First-principles data

Crystal & Space group & experiment & Functional & Result \\
\hline
orthorhombic CsBa2LaO4 & Cmmm & - & r2SCAN & electronic dielectric constant 3.87; wavenumber of the softest optical phonon 43 cm-1; frequency of the highest phonon mode 442 cm-1 \\
tetragonal NaZn2InTe4 & I-42m & - & r2SCAN & electronic dielectric constant 7.09 \\
orthorhombic NaAlO2 & Pbca & - & r2SCAN & electronic dielectric constant 2.53; wavenumber of the softest optical phonon 78 cm-1; frequency of the highest optical mode at the Γ point (LO–TO splitting included) 923 cm-1; 1/ε_∞ − 1/ε_0 0.257 \\
CsRb2K2F5 & Immm & - & r2SCAN & electronic dielectric constant 2.09 \\
hexagonal Ba3Te2O9 & P63/mmc & - & r2SCAN & electronic dielectric constant 3.34; lowest optical phonon frequency at Γ -45 cm-1; frequency of the highest optical mode at the Γ point (LO–TO splitting included) 770 cm-1 \\
R-Nb2O5 & - & - & r2SCAN & electronic dielectric constant 4.71; wavenumber of the softest optical phonon 125 cm-1; frequency of the highest optical mode at the Γ point (LO–TO splitting included) 988 cm-1; highest principal index of refraction 2.22; maximum principal value of the niobium Born effective charge tensor 7.31 e \\
PbCl2-type BaI2 & - & - & r2SCAN & electronic dielectric constant 4.09 \\
monoclinic RbAg2Sc3Te6 & C2/m & - & r2SCAN & electronic dielectric constant 9.46 \\
orthorhombic Sm4O4Se3 & Amm2 & - & r2SCAN & electronic dielectric constant 7.50; lowest optical phonon frequency at Γ 49 cm-1; frequency of the highest optical mode at the Γ point (LO–TO splitting included) 532 cm-1; average polar-mode frequency ⟨ω⟩ 79 cm-1 \\
tetragonal ordered Ge0.8Si0.2 & I41/a & - & r2SCAN & electronic dielectric constant 14.92 \\
orthorhombic Na3(N3)2F & Immm & - & HSE06 & electronic dielectric constant 2.20; lowest optical phonon frequency at Γ -63 cm-1; frequency of the highest optical mode at the Γ point (LO–TO splitting included) 2332 cm-1 \\
rhombohedral Li6TeO6 & R-3 & - & r2SCAN & electronic dielectric constant 2.93 \\
orthorhombic LaSBr & Pnma & - & r2SCAN & electronic dielectric constant 5.60; lowest optical phonon frequency at Γ 63 cm-1; frequency of the highest optical mode at the Γ point (LO–TO splitting included) 305 cm-1; average polar-mode frequency ⟨ω⟩ 99 cm-1 \\
Cd(IO3)2 & P21 & - & PBEsol & electronic dielectric constant 4.37; lowest optical phonon frequency at Γ 55 cm-1; frequency of the highest optical mode at the Γ point (LO–TO splitting included) 783 cm-1; average polar-mode frequency ⟨ω⟩ 150 cm-1 \\
hexagonal K6HgSe4 & P63mc & - & r2SCAN & electronic dielectric constant 3.86 \\
orthorhombic Cs2Al2As2O7 & Imm2 & - & r2SCAN & electronic dielectric constant 2.79; lowest optical phonon frequency at Γ 21 cm-1; frequency of the highest optical mode at the Γ point (LO–TO splitting included) 965 cm-1; average polar-mode frequency ⟨ω⟩ 63 cm-1 \\
NaSnP & R3m & - & r2SCAN & electronic dielectric constant 8.97; wavenumber of the softest optical phonon 99 cm-1; frequency of the highest optical mode at the Γ point (LO–TO splitting included) 323 cm-1; ν(Na) for oscillation in unison with its own images 118 cm-1 \\
rhombohedral BaTiO3 & R3m & BaTiO3 (tetragonal perovskite, P4mm): electronic permittivity = 5.3 (single crystal, ellipsometry) & r2SCAN & electronic dielectric constant 2.54; lowest optical phonon frequency at Γ 5 cm-1; frequency of the highest optical mode at the Γ point (LO–TO splitting included) 873 cm-1 \\
monoclinic Ca3In2N4 & C2/c & - & r2SCAN & electronic dielectric constant 6.47; lowest optical phonon frequency at Γ 56 cm-1; frequency of the highest optical mode at the Γ point (LO–TO splitting included) 652 cm-1; average polar-mode frequency ⟨ω⟩ 129 cm-1 \\
Cu2CdTiSe4 & I-42m & - & r2SCAN & electronic dielectric constant 10.70 \\
Ho2Ge2O7 & Fd-3m & - & r2SCAN & electronic dielectric constant 4.07; lowest optical phonon frequency at Γ 58 cm-1; frequency of the highest optical mode at the Γ point (LO–TO splitting included) 764 cm-1; average polar-mode frequency ⟨ω⟩ 193 cm-1 \\
Ca2PF & Pmmn & - & r2SCAN & electronic dielectric constant 5.45; lowest optical phonon frequency at Γ 98 cm-1; frequency of the highest optical mode at the Γ point (LO–TO splitting included) 391 cm-1; wavenumber of the lowest infrared-active vibration 99 cm-1; static birefringence 0.44 \\
rhombohedral BaSbO3 & R-3 & - & r2SCAN & electronic dielectric constant 5.99 \\
AgLuTe2 & P-4n2 & - & r2SCAN & electronic dielectric constant 10.34; lowest optical phonon frequency at Γ 16 cm-1; frequency of the highest phonon mode 155 cm-1 \\
rhombohedral RbBiTi2O6 & R3m & - & r2SCAN & electronic dielectric constant 5.64; lowest optical phonon frequency at Γ 10 cm-1; frequency of the highest optical mode at the Γ point (LO–TO splitting included) 836 cm-1 \\
tetragonal CsLiWO4 & I-4 & - & r2SCAN & electronic dielectric constant 2.46; lowest optical phonon frequency at Γ 42 cm-1; frequency of the highest optical mode at the Γ point (LO–TO splitting included) 974 cm-1 \\
elpasolite Cs2LiLaCl6 & Fm-3m & - & r2SCAN & electronic dielectric constant 2.83 \\
hexagonal Li2Sr2SbP & P-6m2 & - & r2SCAN & electronic dielectric constant 7.75 \\
orthorhombic Na2BaUOS4 & Imm2 & - & r2SCAN & electronic dielectric constant 5.14; wavenumber of the softest optical phonon 30 cm-1; frequency of the highest optical mode at the Γ point (LO–TO splitting included) 566 cm-1; ν(Na) for oscillation in unison with its own images 99 cm-1 \\
SrAl2Si2O8 & P-3 & - & r2SCAN & electronic dielectric constant 2.47; wavenumber of the softest optical phonon 109 cm-1; frequency of the highest optical mode at the Γ point (LO–TO splitting included) 1270 cm-1; 1/ε_∞ − 1/ε_0 0.245 \\
monoclinic Na2TaNbO6 & P21/c & - & r2SCAN & electronic dielectric constant 5.14; wavenumber of the softest optical phonon -92 cm-1; frequency of the highest optical mode at the Γ point (LO–TO splitting included) 930 cm-1; highest principal index of refraction 2.28; maximum principal value of the tantalum Born effective charge tensor 8.78 e \\
rhombohedral TlAsSe2 & R-3m & - & r2SCAN & electronic dielectric constant 23.87 \\